Calculated properties

formula & symmetry & system & observed & functional & remark & computed band gap [eV] \\
\hline
Ni-Cu-Ga compound Ni$_3$Cu$_2$Ga & C2/m & - & - & hybrid DFT (HSE06) & doubtful & 0.00 \\
Cd$_3$Mg$_2$STe$_4$ (11$\bar{2}$0) surface & R3m & 4.5 Å thick film & - & DFT-PBEsol & - & 2.38 \\
zirconium titanium carbide (Zr$_5$TiC$_6$) & C2/m & - & - & HISS & - & 0.00 \\
Ge2Sb2SeTe4 & Cm & (010) surface, 8.9 Å film & Ge2Sb2SeTe4 (alloy, R-3m): band gap 0.59 eV (film, FTIR reflectance and ellipsometry) & hybrid DFT (HSE06) & - & 0.48 \\